How well do first-principles methods describe C4H5N2O3P (P21/c)?

Volume
- calculated, PET-MAD-S 1.6+D3(BJ) (machine-learned potential): 10.33 Å³/atom
- calculated, r2SCAN+rVV10: 10.23 Å³/atom
- calculated, r2SCAN+D3(BJ): 10.35 Å³/atom
- calculated, rVV10: 10.47 Å³/atom
- measured: 10.90 Å³/atom (293 K, diffraction)